Simulation summary

Within GGA-PBEsol, the Y-Co-Sn compound YCoSn$_2$ in Cmcm, No. 63 (remark: without LO-TO splitting) is found to have a maximum zone-center phonon frequency (no LO-TO splitting) of 209 cm^-1.

Within GGA-PBEsol, Ge$_2$ZnS$_2$Te in P3m1, No. 156 (on the lattice of Ge2SnS2Te) (remark: without LO-TO splitting) is found to have a maximum zone-center phonon frequency (no LO-TO splitting) of 259 cm^-1.

L1₂-ordered Pd$_3$Ag (-2.25% biaxial strain in the (001) plane) was studied in MACE-MPA-0 (machine-learned potential) (remark: without LO-TO splitting), where its maximum zone-center phonon frequency (no LO-TO splitting) equals 191 cm^-1.

Experiment gives Se (trigonal selenium, P3121) at ambient pressure a highest zone-centre phonon of 237 cm⁻¹ (single crystal, A1, Raman). cyclohexaselenium (selenium) (at 4 GPa) was studied in vdW-DF3-opt2 (remark: without LO-TO splitting), where its maximum zone-center phonon frequency (no LO-TO splitting) equals 194 cm^-1.

In$_2$SiS in R$\bar{3}$m, No. 166 was studied in HSE03 (remark: without LO-TO splitting), where its maximum zone-center phonon frequency (no LO-TO splitting) equals 248 cm^-1.

Within GGA-PBEsol, Y$_2$Ru$_2$GeSi in P4mm, No. 99 (at 4 GPa) (remark: without LO-TO splitting) is found to have a maximum zone-center phonon frequency (no LO-TO splitting) of 363 cm^-1.

Within r²SCAN, MoW3 in Immm (remark: without LO-TO splitting) is found to have a maximum zone-center phonon frequency (no LO-TO splitting) of 257 cm^-1.

the cadmium mercury zinc sulfide Cd$_2$Hg$_2$ZnS$_5$ in I$\bar{4}$m2, No. 119 was studied in PET-OMat-S (machine-learned potential) (remark: without LO-TO splitting), where its maximum zone-center phonon frequency (no LO-TO splitting) equals 276 cm^-1.

Within rev-vdW-DF2, ZrReS2Te2 in P3m1 (remark: without LO-TO splitting) is found to have a maximum zone-center phonon frequency (no LO-TO splitting) of 348 cm^-1.

Within SG4, alpha-VIr in Cmmm (remark: without LO-TO splitting) is found to have a maximum zone-center phonon frequency (no LO-TO splitting) of 340 cm^-1.

Within GGA-PBEsol, Mg2Zn2Se3Te in Cm (remark: without LO-TO splitting) is found to have a maximum zone-center phonon frequency (no LO-TO splitting) of 301 cm^-1.

Within GGA-PBEsol, Ni2AuCd in P4/mmm (remark: without LO-TO splitting) is found to have a maximum zone-center phonon frequency (no LO-TO splitting) of 231 cm^-1.

Within r2SCAN+D3(BJ)-ATM, the potassium copper selenide KCuSe in Cmcm, No. 63 (remark: without LO-TO splitting) is found to have a maximum zone-center phonon frequency (no LO-TO splitting) of 332 cm^-1.

Within r²SCAN, ZrNbWPd in Immm (remark: without LO-TO splitting) is found to have a maximum zone-center phonon frequency (no LO-TO splitting) of 247 cm^-1.

In the lab, MgSiO3 (R-3) shows a highest zone-centre phonon of 802 cm⁻¹ (powder, 293 K, Raman spectroscopy). Within HSE06+D3, MgSiO3 in P21/m (remark: without LO-TO splitting) is found to have a maximum zone-center phonon frequency (no LO-TO splitting) of 1055 cm^-1.

the cadmium lanthanum oxide CdLa$_3$O in Pm$\bar{3}$m, No. 221 (+2% uniaxial strain along [110], other dimensions held) was studied in optB88-vdW (remark: without LO-TO splitting), where its maximum zone-center phonon frequency (no LO-TO splitting) equals 338 cm^-1.